Task: estimate the GGA-PBEsol result for BeHg₄S₃Te₂ [No. 160].
Answer: lowest optical phonon at the zone centre (negative if imaginary) 13.14 cm⁻¹

Task: estimate the r²SCAN result for orthorhombic ZnCu₂SiS₄ (remark: without LO-TO splitting).
Answer: highest zone-center phonon 516 cm-1

Q: What does HSE give for BiAlF₆ [No. 148] (pressurized to 12 GPa)?
A: The calculated smallest direct gap is 6.905 eV.

Task: estimate the mBEEF result for NaHf₂N₃ [No. 164].
Answer: volume 12.3 Å³/atom

Q: What does PET-OMAD-S (machine-learned potential) give for Mg₂Zn₂Se₃Te [No. 160] (remark: without LO-TO splitting)?
A: The highest zone-center phonon is 303 cm-1.

Task: estimate the PET-OMat-S (machine-learned potential) result for KCoO₂ [No. 129] (-2% isotropic strain within the (001) plane) (remark: not the ground state).
Answer: volume 14.6 Å³/atom
In the lab, unstrained KCoO2 (P4/nmm) shows a volume of 14.36 Å³/atom (diffraction).

Q: What does PET-OMat-S (machine-learned potential) give for Ba₂Sb₃AsBi₂ [No. 1]?
A: The formation energy is -0.44 eV/atom.

Q: What does HSE give for LiNaSO₄ [No. 82]?
A: The volume is 13.6 Å³/atom.
Experimentally, LiNaSO4 (P31c) has a volume of 11.83 Å³/atom (296 K, diffraction).

Q: What does r²SCAN give for Ag₅Sn [No. 189] (-1% isotropic strain within the (0001) plane)?
A: The lattice constant a is 5.056 Å, the lattice constant c is 4.883 Å, the density is 10.11 g/cm³, the mean distance to the nearest neighbour is 2.913 Å, the shortest distance from Ag to its first shell of neighbours is 2.907 Å and the longest distance from Ag to its first shell of neighbours is 2.975 Å.

Task: estimate the PET-OMat-S (machine-learned potential) result for SrCu₄P₂ [No. 166].
Answer: lowest optical phonon at the zone centre (negative if imaginary) 78.50 cm⁻¹

Q: What does optB86b-vdW give for TaTiW8 [P-1] (remark: doubtful: it includes the strain energy of another functional's geometry)?
A: The energy of mixing from TiW4 and TaW4 in the C2/m structure is -3.186 meV/atom.

Task: estimate the GGA-PBEsol result for Ti₂C [No. 136] (with the lattice vectors of Zr₂C).
Answer: resistivity at 300 K 63.0 μΩ cm

Task: estimate the GGA-PBEsol result for Y2Sc2Se3S [Pm] (-1% biaxial strain in the (001) plane).
Answer: density of states within about 0.2 eV of the Fermi level 0.260 states/eV per atom, energy relative to the unstrained cell 1.894 meV/atom and mean in-plane stress, positive in tension -1.452 GPa

Task: estimate the optB88-vdW result for HfPt₂Ga [No. 194].
Answer: formation energy -0.98 eV/atom

Q: What does HSE06+BSE give for BN [No. 187] (-4.5% [1-100] uniaxial strain, lateral dimensions fixed)?
A: The binding energy of the lowest direct exciton is 0.681 eV, the energy of the lowest bright exciton is 5.240 eV and the refractive index at 589 nm with excitons is 2.163.
Experiment gives unstrained BN (cubic, F-43m) a refractive index of 2.12. Experiment gives unstrained BN (hBN, P63/mmc) an exciton binding energy of 149 meV (single crystal, optical absorption and cathodoluminescence).

Task: estimate the r²SCAN+D3(BJ)-ATM result for LaAg₂GaS₄ [No. 82].
Answer: calculated band gap 1.94 eV

Task: estimate the vdW-DF-C09 result for CaMgSe2 [P4/mmm].
Answer: lowest optical phonon at the zone centre (negative if imaginary) 71.33 cm⁻¹

Task: estimate the HSE result for Ge₂ZnS₂Te [No. 156] (with the lattice vectors of Ge₂SnS₂Te).
Answer: calculated smallest direct gap 0.859 eV

Task: estimate the HISS result for Ti2Ru3Al [P4/mmm].
Answer: volume 13.7 Å³/atom

Q: What does r²SCAN give for SrAs3 [C2/m] (remark: without LO-TO splitting)?
A: The highest zone-center phonon is 249 cm-1.

Q: What does r²SCAN give for RbNaAuBi [Ama2] (remark: doubtful)?
A: The static dielectric constant is 16.9.

Task: estimate the revTPSS result for IrNiCu₂ [No. 99].
Answer: volume 11.8 Å³/atom

Task: estimate the SevenNet-0 (machine-learned potential) result for LiGaSSe [No. 24] (-2% isotropic strain within the (010) plane).
Answer: energy relative to the unstrained cell 3.033 meV/atom and mean in-plane stress, positive in tension -1.116 GPa

Q: What does SevenNet-l3i5 (machine-learned potential) give for marcasite-type OsN₂ (remark: without LO-TO splitting)?
A: The highest zone-center phonon is 852 cm-1.

Task: estimate the rVV10 result for Ge₂TeSe₆ [No. 12].
Answer: lowest optical phonon at the zone centre (negative if imaginary) 42.75 cm⁻¹

Task: estimate the r²SCAN+SOC result for TaW₂Nb₂ [No. 139].
Answer: density of states within about 0.2 eV of the Fermi level 0.842 states/eV per atom

Q: What does HSE give for ZrAuAl [No. 194]?
A: The lowest optical phonon at the zone centre (negative if imaginary) is -126.3 cm⁻¹.

Task: estimate the GGA-PBEsol result for Tl₂SiSe₃ [No. 2].
Answer: volume 27.9 Å³/atom

Task: estimate the EAM (force field) result for MoSi2-type Au₂Al (+1.6% [110] uniaxial strain, lateral dimensions fixed).
Answer: energy relative to the unstrained cell 2.351 meV/atom and uniaxial stress, positive in tension 2.652 GPa

Q: What does HSE give for Nb₄Cu [No. 69]?
A: The formation energy is 0.04 eV/atom.

Q: What does SCAN give for Bi₃Sb₂Se [No. 164]?
A: The formation energy is -0.01 eV/atom.

Task: estimate the PET-OMAD-S (machine-learned potential) result for Rb2Li2ZrTe4 [C222].
Answer: formation energy -0.99 eV/atom